Calculated properties

compound	symmetry	measured	theory	calculated lowest direct band-gap energy E_dir [eV]
ZrSe2	Pa-3, no. 205	ZrSe2 (P-3m1): smallest direct gap = 1.61 eV	HSE	0.518
Pd3Rb2Se4	Fddd, no. 70	-	vdW-DF-C09	1.004